Calculated properties

| crystal | space group | system | theory | remark | result | experiment |
|---|---|---|---|---|---|---|
| TaRhNi2 | P4/mmm | - | HSE06 | - | volume 13 Å³ per atom | - |
| Cu$_4$Ge$_2$Te$_3$Se$_3$ | P1, no. 1 | - | MACE-MPA-0 (machine-learned potential) | - | bulk modulus 46 GPa | - |
| CsHSe | - | (100) slab, ca. 10 Å thick, in the ordered crystal's own setting | HISS+SOC | - | ionization potential 4.9 eV | - |
| Al$_3$GaPAs$_3$ | Pmm2, no. 25 | P$_\text{Ga}$[0], pure-element reservoirs, 32-atom supercell | PBEsol | - | formation energy 2.4 eV | - |
| Ni$_2$Nb | I4/mmm, no. 139 | - | HSEsol | - | density of states within about 0.2 eV of the Fermi level 0.349 states/eV per atom; mean Fermi velocity 5.411 10⁵ m/s | - |
| Zr4Ru | I4/m | (100) surface, 11.7 Å film | HSE06 | - | density of states within about 0.2 eV of the Fermi level 0.837 states/eV per atom | - |
| Sr3Al2SnO9 | P-3m1 | - | r2SCAN | - | volume 12 Å³ per atom | - |
| Li2NiCuO4 | P2/m | - | HSE06 | - | density of states within about 0.4 eV of the Fermi level 0.115 states/eV per atom | - |
| FeNb2O6 | C2/m | - | MACE-MPA-0 (machine-learned potential) | - | volume 13 Å³ per atom | FeNb2O6 (Pbcn): volume 11.47 Å³/atom (diffraction) |
| YSr$_2$SbO$_6$ | R$\bar{3}$, no. 148 | (11$\bar{2}$0) slab, 8.8 Å slab | HSE06 | - | surface energy 1.2 J/m² | - |
| AuPt$_2$ | P$\bar{3}$m1, no. 164 | (0001) slab, 13.9 Å slab | WC | doubtful: it includes the strain energy of another functional's geometry | surface energy 1.6 J/m² | - |
| Al$_2$ScSi$_2$ | P$\bar{3}$m1, no. 164 | (0001) slab, 18.5 Å slab | r2SCAN | - | work function 4.2 eV | - |
| PbTe$_2$ | Pa$\bar{3}$, no. 205 | (001) slab, 15.3 Å slab | HSEsol | - | calculated band gap 1.0 eV | - |
| Ba3NiSb2O9 | P-3m1 | neutral Cu interstitial, 30-atom cell, from the pure elements | BEEF-vdW | doubtful: it includes the strain energy of another functional's geometry | formation energy 3.4 eV | - |
| Rb2NaRhBr6 | P-3m1 | (10-10) surface, 12.7 Å film | HSE06 | - | calculated smallest direct gap 3.236 eV | - |
| AgAlTe2 | I-42d | Fe substituting for Al, 10% Fe | HSE06 | - | lattice constant a 6.378 Å; lattice constant c 12.11 Å; mean distance from the doped site to its 4 nearest neighbours 2.616 Å; change in volume per atom -0.122 % | - |
| Bi$_2$Zn$_2$Ca | P$\bar{3}$m1, no. 164 | (10$\bar{1}$1) slab, 10.4 Å slab | PBEsol+D3(BJ) | doubtful: it includes the strain energy of another functional's geometry | surface energy 0.7 J/m² | - |
| Al$_3$CuNi | R3m, no. 160 | Vac$_\text{Al}$[0] (next to 6 Al, 3 Cu and 3 Ni), 35 atoms/cell | PBEsol | - | density of states within about 0.4 eV of the Fermi level 0.399 states/eV per atom | - |
| Zr3Cu4Al2 | C2/m | (110) surface, 7.6 Å film | LDA | doubtful: it includes the strain energy of another functional's geometry | surface energy 2.0 J/m² | - |
| ZrSr$_2$O$_4$ | Pbam, no. 55 | (010) slab, 15.3 Å slab | PBEsol | - | surface energy 1.2 J/m² | - |
| Pd$_2$LaSb$_2$ | P4/nmm, no. 129 | (100) slab, 4.6 Å slab | r2SCAN | - | mean distance to the nearest neighbour 2.736 Å; distance between the film's outermost nuclei 3.104 Å; shortest distance between two atoms 2.686 Å | - |
| Ge$_9$Si$_5$ | Cm, no. 8 | Vac$_\text{Si}$[0] (site 1 of 5), 42 atoms/cell | r2SCAN | - | mean outward shift of the defect site's first shell of neighbours -0.252 Å; largest shift of a host atom 0.422 Å | - |
| fluorite-type Sn$_2$Pt | - | Ge$_\text{Pt}$, 1 in every 8 substituted | HSE06 | doubtful | substitution energy 3.1 eV | - |
| SnPbZn$_2$Rb$_4$ | Amm2, no. 38 | Vac$_\text{Sn}$[0], pure-element reservoirs, 32-atom supercell | r2SCAN+rVV10 | - | formation energy 2.2 eV | - |